Mn3Sr2As2O2 [I-4m2] by PBEsol → density of states within about 0.2 eV of the Fermi level 0.506 states/eV per atom, spin polarisation near the Fermi level -27.07 %, largest spin moment on one atom 3.561 μB; vs measured: Mn3Sr2As2O2 (I4/mmm): ordered moment 3.4 μB (for Mn, 4 K, neutron powder diffraction)
Ta5In3 [Cmmm] by PBEsol → density of states within about 0.2 eV of the Fermi level 0.561 states/eV per atom, shear modulus (Hill average) 67.63 GPa, Young's modulus (Hill average) 178.6 GPa, Poisson's ratio (Hill average) 0.321, longitudinal speed of sound in a polycrystal 4.283 km/s, transverse speed of sound in a polycrystal 2.201 km/s